Calculated properties

We ran PET-OMAD-S (machine-learned potential) on half-Heusler MgAuSn in F-43m and found that its volume is 22.0 Å³ per atom. When it is measured, the volume is 21.95 Å³/atom (diffraction).
When AlBNAs in R3m (-2% uniaxial strain along [0001]) is calculated with PBEsol, the B_0 is 162 GPa.
We ran rSCAN on Ga2AlAs3 in I-4m2 and found that its theoretical VBM–CBM gap is 1.39 eV.
We ran PBEsol on ScCu2Al in Fm-3m (remark: without LO-TO splitting) and found that its highest phonon wavenumber at q = 0 (without LO–TO splitting) is 287 cm-1.